{"formula": "GaAlAsBi", "sg": "P3m1", "xc": "DFT-r2SCAN", "remark": "without LO-TO splitting", "highest Γ-point phonon frequency [cm⁻¹]": 350}
{"formula": "ZrGeO4", "sg": "I41/a", "case": "+1.5% biaxial strain in the (001) plane, other dimensions held", "xc": "PET-MAD-S 1.6 (machine-learned potential)", "remark": "without LO-TO splitting", "highest Γ-point phonon frequency [cm⁻¹]": 751, "measured": "unstrained ZrGeO4 (I41/a): highest zone-centre phonon 802 cm⁻¹ (powder, Raman spectroscopy)"}
{"formula": "Mn2PtB2", "sg": "Cmmm", "xc": "MACE-MPA-0 (machine-learned potential)", "remark": "doubtful: it relaxed to a cell whose proportions differ from the given one's by over 8%; without LO-TO splitting", "highest Γ-point phonon frequency [cm⁻¹]": 786}
{"formula": "Sn2Si3C4Ge", "sg": "P3m1", "case": "+0.5% [11-20] uniaxial strain", "xc": "DFT-r2SCAN", "remark": "without LO-TO splitting", "highest Γ-point phonon frequency [cm⁻¹]": 818}
{"formula": "Ca8AgPd3", "sg": "P422", "xc": "PET-MAD-S 1.6 (machine-learned potential)", "remark": "without LO-TO splitting", "highest Γ-point phonon frequency [cm⁻¹]": 206}
{"formula": "Rb2CdF2Br2", "sg": "I4/mmm", "xc": "r2SCAN+D3(BJ)", "remark": "without LO-TO splitting", "highest Γ-point phonon frequency [cm⁻¹]": 282}
{"formula": "TaRhCoZn", "sg": "I-4m2", "xc": "MACE-MPA-0 (machine-learned potential)", "remark": "without LO-TO splitting", "highest Γ-point phonon frequency [cm⁻¹]": 219}
{"formula": "1T-TaS2", "sg": "P-3m1", "case": "under biaxial strain of +1.2% in the (0001) plane", "xc": "HSE06+D3(BJ)", "remark": "without LO-TO splitting", "highest Γ-point phonon frequency [cm⁻¹]": 397, "measured": "unstrained TaS2 (2H, P63/mmc): highest zone-centre phonon 400 cm⁻¹ (Raman spectroscopy)"}
{"formula": "Cs2GeF2Cl4", "sg": "I4/mmm", "case": "external pressure of 3 GPa", "xc": "r2SCAN+D3(BJ)", "remark": "without LO-TO splitting", "highest Γ-point phonon frequency [cm⁻¹]": 569}
{"formula": "Rb2Li2PbO4", "sg": "C2/m", "xc": "DFT-r2SCAN", "remark": "without LO-TO splitting", "highest Γ-point phonon frequency [cm⁻¹]": 583}
{"formula": "Nb3Au", "sg": "Pm-3n", "xc": "DFT-r2SCAN", "remark": "without LO-TO splitting", "highest Γ-point phonon frequency [cm⁻¹]": 215}
{"formula": "Sc2AlF9", "sg": "P-3m1", "xc": "DFT-r2SCAN", "remark": "without LO-TO splitting", "highest Γ-point phonon frequency [cm⁻¹]": 699}
{"formula": "Ba2Sr2Mg4Si3Ge", "sg": "I4mm", "xc": "DFT-PBEsol", "remark": "without LO-TO splitting", "highest Γ-point phonon frequency [cm⁻¹]": 287}
{"formula": "YNbO4", "sg": "P2/c", "xc": "DFT-PBEsol", "remark": "without LO-TO splitting", "highest Γ-point phonon frequency [cm⁻¹]": 793, "measured": "YNbO4 (M fergusonite (monoclinic), C2/c): highest zone-centre phonon 815 cm⁻¹ (powder, Raman-active modes only, Raman spectroscopy)"}
{"formula": "Zr2Co", "sg": "I4/mcm", "xc": "DFT-HSE06", "remark": "without LO-TO splitting", "highest Γ-point phonon frequency [cm⁻¹]": 212}
{"formula": "RuCu4", "sg": "I4/mmm", "xc": "PET-MAD-S 1.6 (machine-learned potential)", "remark": "without LO-TO splitting", "highest Γ-point phonon frequency [cm⁻¹]": 239}
{"formula": "Mg2CdO3", "sg": "P-3m1", "case": "-0.8% biaxial strain in the (10-10) plane", "xc": "DFT-r2SCAN", "remark": "without LO-TO splitting", "highest Γ-point phonon frequency [cm⁻¹]": 610}
{"formula": "BaSrAs2", "sg": "P-6m2", "xc": "DFT-PBEsol", "remark": "without LO-TO splitting", "highest Γ-point phonon frequency [cm⁻¹]": 196}
{"formula": "Ag3AsSe4", "sg": "P-43m", "case": "under biaxial strain of -2.4% in the (111) plane", "xc": "PET-OMAD-S (machine-learned potential)", "remark": "without LO-TO splitting", "highest Γ-point phonon frequency [cm⁻¹]": 236}
{"formula": "3R-MoS2", "case": "+3% [0001] uniaxial strain", "xc": "rev-vdW-DF2", "remark": "without LO-TO splitting", "highest Γ-point phonon frequency [cm⁻¹]": 457, "measured": "unstrained MoS2 (P63/mmc): highest zone-centre phonon 470 cm⁻¹ (300 K, infrared reflectivity)"}
{"formula": "Li2CsCl3", "sg": "Immm", "xc": "DFT-PBEsol", "remark": "without LO-TO splitting", "highest Γ-point phonon frequency [cm⁻¹]": 359}
{"formula": "InSe", "sg": "C2/m", "case": "under biaxial strain of +0.75% in the (100) plane", "xc": "rVV10", "remark": "doubtful: it relaxed to a cell whose proportions differ from the given one's by over 8%; without LO-TO splitting", "highest Γ-point phonon frequency [cm⁻¹]": 201, "measured": "unstrained InSe (γ (3R), R3m): highest zone-centre phonon 225 cm⁻¹ (single crystal, A1 nonpolar mode, Raman scattering)"}
{"formula": "Ga3AlP2Sb2", "sg": "R3m", "xc": "SevenNet-0 (machine-learned potential)", "remark": "without LO-TO splitting", "highest Γ-point phonon frequency [cm⁻¹]": 416}
{"formula": "MgIn2", "sg": "Cmmm", "xc": "DFT-PBEsol", "remark": "without LO-TO splitting", "highest Γ-point phonon frequency [cm⁻¹]": 182}